Simulation summary

formula, space group, theory, remark, result, observed
ZrMoCN, P31m, PBEsol, -, electron-phonon resistivity at 300 K 132 μΩ·cm, -
YCo4Ga, F-43m, AM05, -, net spin moment 0.7 μB per atom, "YCo4Ga (alloy, P6/mmm): saturation moment per atom 0.7167 μB (4 K, magnetisation to 9 T)"
trigonal MoTi2SiC4, "P3m1, trigonal", r²SCAN+SOC, -, calculated energy gap 0.0 eV, -
tetragonal Zn3SnS4, "I-42m, tetragonal", HSE06, -, calculated minimum direct band gap 2.374 eV, -
CrVO4-type InPO4, "Cmcm, orthorhombic", PBEsol, -, calculated minimum direct band gap 3.014 eV, -
triclinic Hf2NbV5S12, "P1, triclinic", MACE-MPA-0 (machine-learned potential), without LO-TO splitting, highest phonon wavenumber at q = 0 (without LO–TO splitting) 388 cm-1, -
tetragonal Sr2Ir2AlSi, "P4mm, tetragonal", HSE12, -, atomic volume 24 Å^3/atom, -
rhombohedral MgO, "R3m, rhombohedral", PET-OMAD-S (machine-learned potential), -, lowest Γ-point phonon frequency excluding acoustic modes (imaginary reported as negative) 114.6 cm-1, -
rhombohedral KAuICl, "R3m, rhombohedral", DD-RSH-CAM, -, calculated energy gap 6.2 eV, -
MoN2, P63/mmc, r2SCAN, -, lattice parameter a 2.915 Å; c lattice constant 7.725 Å; crystal density 7.240 g/cm^3; mean NN distance 1.618 Å; minimum first-shell distance around Mo 2.091 Å; maximum first-shell bond length around molybdenum 2.091 Å, -
tetragonal Zr3TaV4Ge4, "I4mm, tetragonal", PET-MAD-S 1.6 (machine-learned potential), -, atomic volume 16 Å^3/atom, -
monoclinic LiTeO3F, "C2/m, monoclinic", SevenNet-l3i5+D3(BJ) (machine-learned potential), doubtful: it relaxed to a cell whose proportions differ from the given one's by over 8%, atomic volume 14 Å^3/atom, -